DFT results

When BiYSe3 (Cmc2_1, No. 36) is calculated with DFT-LDA, the theoretical direct gap Eg^dir is 1.57 eV.

When ErNaTe2 (R-3m, No. 166) is calculated with HSE (remark: 4f levels left out), the theoretical direct gap Eg^dir is 3.09 eV.

In the lab, CdP2 (P43212) shows a band gap of 2.02 eV (single crystal, 293 K). We ran HSE on CdP2 (I4122) and found that its theoretical direct gap Eg^dir is 2.18 eV.

When LaTlTe2 (R-3m, No. 166) is calculated with HSE, the theoretical direct gap Eg^dir is 2.26 eV.